trigonal ScGaN<sub>2</sub> (scandium gallium nitride) in P-3m1, No. 164 | LDA (remark: doubtful: it includes the strain energy of another functional's geometry) | E<sub>f</sub>: -1.31 eV per atom
orthorhombic Sr-Cd-Hg compound SrCd<sub>2</sub>Hg<sub>6</sub> in Immm, No. 71 | PBEsol | E<sub>f</sub>: -0.20 eV per atom
tetragonal MgGeSi<sub>2</sub>N<sub>4</sub> in I-4, No. 82 | PET-OMat-S (machine-learned potential) | E<sub>f</sub>: -0.69 eV per atom
rhombohedral Mg<sub>2</sub>Hg<sub>3</sub>Zn<sub>2</sub>Te<sub>7</sub> (magnesium mercury zinc telluride) in R3m, No. 160 | HSE06 | E<sub>f</sub>: -0.57 eV per atom
monoclinic In<sub>2</sub>SnBr<sub>4</sub> (indium tin bromide) in C2/m, No. 12 | PBEsol | E<sub>f</sub>: -0.77 eV per atom
orthorhombic Mn-Ag compound MnAg<sub>5</sub> in Amm2, No. 38 | PBEsol (remark: not the ground state) | E<sub>f</sub>: 0.15 eV per atom
orthorhombic Sc<sub>3</sub>Se<sub>2</sub>S in Immm, No. 71 | MS1 (remark: doubtful: it includes the strain energy of another functional's geometry) | E<sub>f</sub>: -1.73 eV per atom
orthorhombic Rh-In compound RhIn<sub>2</sub> in Fmmm, No. 69 | PBEsol (remark: doubtful: it relaxed to a cell whose proportions differ from the given one's by over 8%) | E<sub>f</sub>: -0.30 eV per atom
tetragonal Zr-In-Al-Ga compound Zr<sub>8</sub>In<sub>4</sub>Al<sub>3</sub>Ga in I4/mmm, No. 139 | WC (remark: doubtful: it includes the strain energy of another functional's geometry) | E<sub>f</sub>: -0.45 eV per atom
tetragonal Ba-Ir-In-Ga compound Ba<sub>2</sub>Ir<sub>4</sub>In<sub>3</sub>Ga in P-4m2, No. 115 | PBEsol | E<sub>f</sub>: -0.22 eV per atom
hexagonal CuZn<sub>2</sub>Ge (copper zinc germanide) in P6<sub>3</sub>/mmc, No. 194 | MACE-MPA-0 (machine-learned potential) | E<sub>f</sub>: 0.08 eV per atom
cubic Nb-Pt compound NbPt in Pm-3m, No. 221 | RPA@r2SCAN | E<sub>f</sub>: -0.31 eV per atom
tetragonal Zr<sub>4</sub>NO in I4<sub>1</sub>md, No. 109 | r²SCAN | E<sub>f</sub>: -1.70 eV per atom
trigonal TaMo<sub>2</sub>Si<sub>3</sub>C<sub>6</sub> in P3m1, No. 156 | SCAN+rVV10 | E<sub>f</sub>: 0.06 eV per atom
hexagonal Gd-Ni compound GdNi<sub>5</sub> in P6/mmm, No. 191 | PBEsol | E<sub>f</sub>: -0.31 eV per atom; vs experimental value: formation enthalpy = -165 kJ/mol (powder, direct synthesis calorimetry)
orthorhombic SrV<sub>2</sub>O<sub>5</sub> (strontium vanadium oxide) in Pmmn, No. 59 | PBEsol | E<sub>f</sub>: -2.67 eV per atom